Crystal; Symmetry; Method; Result; measured
Li2SrCaH6; P4/mmm; hybrid DFT (HSE06); calculated minimum vertical gap between the valence and conduction bands 3.74 eV; -
TlMnO(OH)3; P1, no. 1; r2SCAN+U+rVV10; calculated minimum vertical gap between the valence and conduction bands 1.56 eV; -
PbSb2O6-type SrSb2O6; P-31m; hybrid DFT (HSE06); "calculated minimum vertical gap between the valence and conduction bands 5.14 eV; calculated band gap with SOC 4.92 eV; mass per unit volume 5.43 g/cc; decomposition energy (negative if stable) -127 meV atom⁻¹"; band gap 5.0 eV (powder, optical)
LiPtCrO4; Imma; hybrid DFT (HSE06); calculated minimum vertical gap between the valence and conduction bands 3.30 eV; -